formula, space group, system, functional, remark, result, observed
Ca3SiO, Imma, "C substituting for Si, 1 in 6", MS0, doubtful: it includes the strain energy of another functional's geometry, ΔE_sub 3.45 eV, -
Ca₂MnBr₆, "C2/m, #12", -, optPBE-vdW, doubtful, average electron effective mass 2.23 mₑ, -
TlFeBr₄, "Pnna, #52", "(001) facet, film 5.1 angstroms in thickness", DFT-PBEsol, not the ground state, maximum local spin moment 3.642 μ_B, -
Ag₂FeSnSe₂S₂, "Pc, #7", -, PET-OMat-S (machine-learned potential), not the ground state, ΔE_f -0.23 eV atom⁻¹, -
SbTe₅, "P2/m, #10", "P_Sb, 1/4 substitution", DFT-PBEsol, doubtful: it relaxed to a cell whose proportions differ from the given one's by over 8%, electronic density of states near the Fermi level (within about 0.4 eV) 0.476 states/eV per atom, -
discandium carbide, "P-3m1, #164", "Ag_Sc, doped with 25% silver", hybrid DFT (HSE06), -, electronic density of states near the Fermi level (within about 0.4 eV) 0.433 states/eV per atom, -
Mg₄In₃, "P6₃/m, #176", "Cu_Mg (next to 9 In and 3 Mg), 1/16 substitution", PET-MAD-S 1.6 (machine-learned potential), -, ΔE_sub 0.72 eV, -
monoclinic ZrO2, P21/c, "Ru substituting for Zr, 12.5% Ru", hybrid DFT (HSE06), -, computed maximum bandgap in the neighbourhood of the Fermi energy 2.143 eV; computed energy gap between occupied and unoccupied states 2.143 eV; net spin magnetisation per cell 2 μ_B; maximum local spin moment 1.283 μ_B, undoped ZrO2 (P21/c): band gap = 5.5 eV
PtTe2, P-3m1, "Ag substituting for Pt, 1 in 9", DFT (r2SCAN), -, ΔE_sub 1.45 eV, -
LaVNiP₂, "I-4m2, #119", -, PET-OMat-S (machine-learned potential), -, arithmetic mean of the Voigt and Reuss shear moduli 44.05 GPa; modulus of elasticity (Hill average) 115.0 GPa; elastic modulus C11 159.1 GPa; elastic modulus C12 79.34 GPa; elastic modulus C13 75.18 GPa; elastic modulus C33 118.9 GPa, -
MoCrC₂, "P-3m1, #164", "Ni_Cr (site 1 of 2), 1/8 substitution", DFT (r2SCAN), -, cell parameter a 5.684 angstrom; length of lattice vector c 5.432 angstrom; mean distance between the dopant and its 6 nearest neighbours 2.144 angstrom; per-atom volume change ΔV/V_0 0.202 %, -
AuIn, -, "(001) film, about 13 Å thick", MVS, doubtful, electronic density of states near the Fermi level (within about 0.2 eV) 0.361 states/eV per atom, -
CoNi₂Se₄, "C2/m, #12", "(010) facet, film 5.4 angstroms in thickness", MACE-MPA-0 (machine-learned potential), -, surface energy 0.50 J/m2, -
Zr2IrNi3Si4, P-4m2, "neutral Ir vacancy, 40-atom cell, from the pure elements", DFT (r2SCAN), -, defect formation enthalpy ΔH_f 2.22 eV, -
Cs₄TeHI, "I4mm, #107", "(100) facet, film 8.5 angstroms in thickness", hybrid DFT (HSE06), -, EA 1.65 eV, -
Al5PAsSb3, Imm2, "(100) surface, 8.4 Å film", hybrid DFT (HSE06), -, surface energy 0.67 J/m2, -
Pt7Cu2, P-31m, "Au substituting for Cu, 1 in 6", hybrid DFT (HSE06), -, electronic density of states near the Fermi level (within about 0.4 eV) 0.703 states/eV per atom, -
Fe₄Pt₄Pd₂MnNi₅, "P2/m, #10", -, PET-OMat-S (machine-learned potential), -, incompressibility 170 GPa, -
delta-Pd₂Al₃, "P-3m1, #164", "Ta_Al (6-fold site), 1/27 substitution", DFT-PBEsol, -, ΔE_sub 2.52 eV, -
RuRhCo, I4mm, -, DFT-PBEsol, -, lowest zone-centre optic mode frequency (negative when imaginary) 160.1 cm⁻¹, -
NbSnPt2S8, C2/m, -, optB88-vdW, "doubtful: the average over energy may be far from the value at the Fermi level itself, and can even change the other way", electronic density of states near the Fermi level (within about 0.4 eV) 0.216 states/eV per atom, -
ScRhPtIn, "I-4m2, #119", -, MACE-MPA-0 (machine-learned potential), -, arithmetic mean of the Voigt and Reuss shear moduli 59.86 GPa; modulus of elasticity (Hill average) 159.1 GPa; elastic modulus C11 217.4 GPa; elastic modulus C12 87.64 GPa; elastic modulus C13 144.6 GPa; elastic modulus C33 227.9 GPa, -
α-vanadia, -, "Fe_V, 1/8 substitution", hybrid DFT (HSE06), -, computed maximum bandgap in the neighbourhood of the Fermi energy 2.571 eV; computed energy gap between occupied and unoccupied states 2.571 eV; net spin magnetisation per cell 3 μ_B; maximum local spin moment 2.090 μ_B, undoped V2O5 (Pmmn): band gap = 2.2 eV
InAl₄As₃Sb₂, "Cm, #8", "(010) facet, film 6.3 angstroms in thickness", rVV10, doubtful: it includes the strain energy of another functional's geometry, surface energy 0.73 J/m2, -
K₂CdSnS₄, "C2, #5", "neutral Vac_S (site 1 of 2), 32 atoms per supercell, pure elements as reference", DFT (LDA), doubtful: it includes the strain energy of another functional's geometry, defect formation enthalpy ΔH_f 1.94 eV, -
Hg2Zn3Te5, I-4m2, "(100) surface, 6.6 Å film", PET-OMAD-S+D3(BJ) (machine-learned potential), -, surface energy 0.50 J/m2, -
Sc₂ZnN, "Cmcm, #63", -, DFT (r2SCAN), -, cell parameter a 3.191 angstrom; b-axis length 17.05 angstrom; length of lattice vector c 4.459 angstrom; density 4.637 g/cm3; nearest-neighbor distance averaged over all atoms 2.320 angstrom; mean interatomic distance between scandium and its 2 nearest neighbouring atoms 2.231 angstrom, -
RuIr2Si2, P-3m1, -, DFT (r2SCAN), -, cell parameter a 3.974 angstrom; length of lattice vector c 5.113 angstrom, -
Co₂PtNi₂, "R-3m, #166", "(10-11) facet, film 8.9 angstroms in thickness", EAM (force field), -, surface energy 2.23 J/m2, -
MgRh2PtB, P4/mmm, "neutral Rh vacancy, 30-atom cell, from the pure elements", PET-MAD-S 1.6 (machine-learned potential), -, defect formation enthalpy ΔH_f 0.91 eV, -
ZrPtSe₂Te₂, "P3m1, #156", "neutral Vac_Se (site 3 of 4), 36 atoms per supercell", N12, -, electronic density of states near the Fermi level (within about 0.4 eV) 0.436 states/eV per atom, -
Ge₂Si₅C₅, "P3m1, #156", "Sn_Si (site 3 of 5), 1/20 substitution", DFT (r2SCAN), -, electronic density of states near the Fermi level (within about 0.4 eV) 0.108 states/eV per atom, -